First-principles data

Measurements on Sc2O3 (Ia-3) find a volume of 11.92 Å³/atom (diffraction). PBEsol predicts that rhombohedral scandium oxide (space group R-3c, rhombohedral) has a V/N of 11.5 Å^3/atom.
PBE gives Zr3Te2S (space group R32) a V/N of 22.2 Å^3/atom.
MEAM (force field) predicts that L10 iron palladium (space group P4/mmm, tetragonal) has a V/N of 13.6 Å^3/atom.
r2SCAN predicts that rhombohedral Na3LiTa4O12 (space group R32, rhombohedral) has a V/N of 11.6 Å^3/atom.
PET-OMat-S (machine-learned potential) predicts that orthorhombic HZO (space group Pban, orthorhombic) has a V/N of 11.4 Å^3/atom.
PBE predicts that rhombohedral In2BiGaO6 (space group R3, rhombohedral) has a V/N of 13.1 Å^3/atom.
SevenNet-l3i5 (machine-learned potential) predicts that tetragonal LiTiO2 (space group I4_1/amd, tetragonal) has a V/N of 8.9 Å^3/atom.
PBE predicts that rhombohedral GaAlO3 (space group R32, rhombohedral) has a V/N of 9.4 Å^3/atom.
non-SCC DFTB (tight binding) gives trigonal CSi2 (space group P3m1, trigonal) (remark: doubtful: it relaxed to a cell whose proportions differ from the given one's by over 8%) a V/N of 15.2 Å^3/atom.
When ZnS (F-43m) is measured, the volume is 19.84 Å³/atom (diffraction). Stillinger-Weber (force field) predicts that zinc-blende ZnS (space group F-43m) has a V/N of 19.7 Å^3/atom.
MACE-MPA-0 (machine-learned potential) predicts that Sr2TiNbO6 (space group P4/mmm) has a V/N of 13.0 Å^3/atom.
SevenNet-l3i5 (machine-learned potential) gives Pb5Sb (space group R32) a V/N of 31.3 Å^3/atom.
MACE-MPA-0 (machine-learned potential) gives trigonal PbGeCSi (space group P3m1, trigonal) a V/N of 20.0 Å^3/atom.
Experiment gives RbBr (Fm-3m) a volume of 40.65 Å³/atom (diffraction). PBEsol gives NaCl-type rubidium bromide a V/N of 40.0 Å^3/atom.
SevenNet-l3i5 (machine-learned potential) predicts that Li2TaNbO6 (space group Fm-3m) has a V/N of 12.5 Å^3/atom.
SevenNet-0 (machine-learned potential) gives orthorhombic NbW (space group Cmmm, orthorhombic) a V/N of 17.1 Å^3/atom.
In the lab, CoSi2 (Fm-3m) shows a volume of 12.87 Å³/atom (diffraction). r2SCAN predicts that fluorite-type cobalt disilicide has a V/N of 12.5 Å^3/atom.
As measured, TiCl3 (R-3) has a volume of 24.04 Å³/atom (diffraction). PBE+D3(BJ) predicts that alpha-titanium trichloride has a V/N of 22.3 Å^3/atom.
PBE predicts that rhombohedral Fe8SnGeSi6 (space group R3, rhombohedral) has a V/N of 12.1 Å^3/atom.
Experimentally, SrF2 (Fm-3m) has a volume of 15.54 Å³/atom (diffraction). PET-OMat-S (machine-learned potential) gives cubic strontium fluoride (space group Fm-3m, cubic) a V/N of 16.8 Å^3/atom.
PET-OMat-S (machine-learned potential) predicts that orthorhombic Si3Ge2C3 (space group Fmm2, orthorhombic) has a V/N of 13.4 Å^3/atom.
Experiment gives TiSe2 (P-3m1) a volume of 21.60 Å³/atom (diffraction). PBE+D3(BJ) gives 1T-titanium diselenide (space group P-3m1, trigonal) a V/N of 20.5 Å^3/atom.
MACE-MPA-0 (machine-learned potential) predicts that monoclinic PdNiGe2 (space group P2_1/m, monoclinic) has a V/N of 15.1 Å^3/atom.
PBEsol predicts that rhombohedral Ge2S3Se (space group R-3m, rhombohedral) has a V/N of 20.0 Å^3/atom.